Formula; Space group; System; Functional; Cell volume per atom [Å³ per atom]; experiment
zhangpeishanite (BaClF); -; ε_biax = +2.4% in the (001) plane; PET-OMat-S (machine-learned potential); 25; unstrained BaClF (P4/nmm): volume = 23.25 Å³/atom (diffraction)
CuNb; P-6m2, hexagonal; -; MACE-MPA-0 (machine-learned potential); 16; -